DFT results

Task: estimate the r²SCAN+U+rVV10 result for V₂O₃(OH)₂ (C2/m).
Answer: volume per atom 9.5 A^3/atom

Task: estimate the r²SCAN+rVV10 result for C₃₂H₁₆I₂N₈Sn (P1̄).
Answer: volume per atom 11.6 A^3/atom

Task: estimate the r2SCAN meta-GGA result for Ba5Ni2 (C2/c).
Answer: volume per atom 41.1 A^3/atom

In experiments on TbPd2Si2 (I4/mmm), the volume is 16.34 Å³/atom (diffraction).
Q: What does r2SCAN meta-GGA give for TbPd₂Si₂ (I4/mmm)?
A: The volume per atom is 17.0 A^3/atom.

Task: estimate the r²SCAN+rVV10 result for KTlPbS₂ (C2/m).
Answer: volume per atom 30.9 A^3/atom

Task: estimate the r2SCAN meta-GGA result for Pd₂AgAu (R3m).
Answer: volume per atom 16.1 A^3/atom

Task: estimate the r²SCAN+rVV10 result for C₈H₂₀N₂O₂Sn (Aea2).
Answer: volume per atom 8.7 A^3/atom

Task: estimate the r2SCAN meta-GGA result for CoRhP (P4/nmm).
Answer: volume per atom 11.8 A^3/atom

Q: What does r2SCAN meta-GGA give for Ti₃Ni₅P₄ (Pm)?
A: The volume per atom is 12.0 A^3/atom.

Task: estimate the r2SCAN meta-GGA result for ScB₃O₆ (C2).
Answer: volume per atom 11.5 A^3/atom

Task: estimate the r2SCAN meta-GGA result for CmPdCuSi2 (I-4m2).
Answer: volume per atom 16.7 A^3/atom

Measurements on La7Ni3 (P63mc) find a volume of 28.83 Å³/atom (diffraction).
Task: estimate the r2SCAN meta-GGA result for La₇Ni₃ (P6₃mc).
Answer: volume per atom 28.4 A^3/atom

Task: estimate the r2SCAN meta-GGA result for Mg₃NiAl₃Ge₂ (P6̄2m).
Answer: volume per atom 16.8 A^3/atom

Q: What does r2SCAN meta-GGA give for Ti₃IrPtIn₃ (P6̄)?
A: The volume per atom is 17.9 A^3/atom.

Q: What does r2SCAN meta-GGA give for RaGeN₂ (Cmce)?
A: The volume per atom is 17.5 A^3/atom.

Q: What does r²SCAN+rVV10 give for Na₃AmI₆ (C2)?
A: The volume per atom is 38.1 A^3/atom.